Benchmark for C3H5CdNO2S (P212121)

Volume. Calculations give 9.64 Å³/atom with r2SCAN+rVV10. Experiment gives 9.80 Å³/atom (150 K, diffraction).